PBE gives tetragonal copper scandium oxide [P4/mmm] an energy of formation of -1.8 eV/atom.

EAM (force field) predicts that monoclinic Fe₃PdNi₂ [C2/m] has a shear modulus (Hill average) of 44.62 GPa, a Young's modulus (Hill average) of 121.7 GPa, a Poisson's ratio (Hill average) of 0.363, a longitudinal speed of sound in a polycrystal of 4.801 km/s, a transverse speed of sound in a polycrystal of 2.224 km/s and an elastic Debye temperature of 325.7 K.

PBEsol predicts that TaW2Ti [Pmmm] has a volume of 16 Å³/atom.

r²SCAN gives Pb3Si5 [Pmm2] (+1% uniaxial strain along [100]) a volume of 27 Å³/atom.

PBEsol predicts that rhombohedral silver metaniobate [R-3] (constrained to the NaNbO₃ lattice) has a mean distance to the nearest neighbour of 1.987 Å and a mean distance from the Ag site to its 6 nearest neighbours of 2.422 Å.

AM05 gives cubic ZrPtGe [F-43m] a volume of 19 Å³/atom. Measurements on ZrPtGe (Pnma) find a volume of 16.91 Å³/atom (295 K, diffraction).

PET-MAD-S 1.6 (machine-learned potential) predicts that monoclinic ordered Hf₀.₂₅Zr₀.₇₅Si [Pm] has an energy of formation of -1.0 eV/atom.

HSE03 predicts that Li2VTe2 [P-4m2] has a net moment of 0.6 μB/atom.

LDA predicts that Pb2ScTaO6 [P4/mmm] has an energy of formation of -2.8 eV/atom.

r2SCANh gives ScPtSb [F-43m] (on the lattice of ScNiSb) a calculated band gap of 1.3 eV.

PBE0@PBE predicts that cubic MgZnGa₄O₈ [F-43m] has a calculated band gap of 5.4 eV. Measurements on Zn0.5Mg0.5Ga2O4 (alloy, spinel, Fd-3m) find an optical gap of 4.75 eV (single crystal, 298 K, direct, from α² extrapolation, optical absorption).

HSE06 gives cubic ordered Sc₀.₂₅Al₀.₇₅N [P-43m] a calculated band gap of 4.5 eV.

GFN1-xTB (tight binding) predicts that hexagonal TiWS₂Se₂ [P-6m2] has a lowest optical phonon at the zone centre (negative if imaginary) of 11.76 cm⁻¹.

PBE gives bcc indium metal a volume of 27 Å³/atom. Measurements on In (I4/mmm) find a volume of 26.14 Å³/atom (diffraction).

PBE predicts that Mn3Ir [P63/mmc] (+1.6% biaxial strain in the (10-10) plane) has a density of states within about 0.2 eV of the Fermi level of 1.139 states/eV per atom, an energy relative to the unstrained cell of 10.27 meV/atom and a mean in-plane stress, positive in tension of 8.581 GPa.

PBE gives PbSnSTe [Pmm2] (-1.5% biaxial strain in the (001) plane) a volume of 31 Å³/atom.

PBE gives orthorhombic HfSi₂O₆ [C222] (-2% uniaxial deformation along [010]) (remark: doubtful) a hole mass (harmonic mean over directions) of 2.361 m_e.

BLYP gives trigonal RhCo₄Ni [P3m1] (+2.25% uniaxial deformation along [1-100]) a density of states within about 0.2 eV of the Fermi level of 1.232 states/eV per atom, a spin polarisation near the Fermi level of -49.73 % and a largest spin moment on one atom of 1.708 μB.

revPBE gives monoclinic ordered Ta₀.₅Nb₀.₅N [C2/m] (biaxially strained by +3% in the (001) plane, cell otherwise fixed) a density of states within about 0.2 eV of the Fermi level of 0.195 states/eV per atom.

revPBE gives Nb3TaCo12 [P4/mmm] a density of states within about 0.4 eV of the Fermi level of 1.063 states/eV per atom.

PBE predicts that tetragonal Mn₃AgN [P-4m2] ((001) plane strained biaxially by -1.5%) has a strain normal to the (001) plane of 1.032 %.

r2SCAN+D4 gives rhombohedral ordered Mg₀.₇₅Zn₀.₂₅O [R-3m] a volume of 9 Å³/atom.

PBE predicts that tetragonal CuSnO₂ [P4/nmm] has a density of states within about 0.2 eV of the Fermi level of 0.380 states/eV per atom.

PBEsol gives wadsleyite (dimagnesium silicate) [Imma] (-1% uniaxial deformation along [001]) a volume of 10 Å³/atom. In experiments on unstrained Mg2SiO4 (Imma), the volume is 9.61 Å³/atom (diffraction).

PBEsol gives tetragonal AsGa₂AlN₄ [P-4m2] (at 6 GPa) a lattice constant a of 3.173 Å, a lattice constant c of 9.293 Å, a density of 5.277 g/cm³, a mean distance to the nearest neighbour of 1.938 Å, a shortest distance from As to its first shell of neighbours of 2.126 Å and a longest distance from As to its first shell of neighbours of 2.126 Å.

PBE+D3(BJ) predicts that ε-indium(II) selenide ((0001) plane strained biaxially by +1.5%) (remark: without LO-TO splitting) has a top optical phonon of 219 cm-1. In experiments on unstrained InSe (P-6m2), the highest zone-centre phonon is 226 cm⁻¹ (Raman scattering).

r2SCAN+rVV10 gives CuGaO2 [P4mm] a lattice constant a of 3.911 Å, a lattice constant c of 3.145 Å, a density of 5.706 g/cm³ and a mean distance to the nearest neighbour of 1.977 Å. In the lab, CuGaO2 (R-3m) shows a density of 6.034 g/cm³ (X-ray).

WC gives hexagonal KGaSiO₄ [P6₃] a mean electron mass of 0.48 m_e.

PBEsol gives hexagonal Al₄PNS₃ [P-6m2] an energy of formation of -0.4 eV/atom.

r²SCAN predicts that trigonal ordered Mg₀.₅Zn₀.₅O [P3m1] has a lowest optical phonon at the zone centre (negative if imaginary) of 134.8 cm⁻¹, a mean electronic relative permittivity of 3.434 and a long-wavelength refractive index (mean over directions) of 1.853.

PBEsol gives tetragonal Mn₃Fe₃GaGe [P4mm] (biaxially strained by +2.25% in the (001) plane, cell otherwise fixed) a net moment of 1.6 μB/atom.

HSE06@PBE predicts that trigonal GaAl₂PAs₂ [P3m1] (at 4.5 GPa) has a calculated smallest direct gap of 2.536 eV.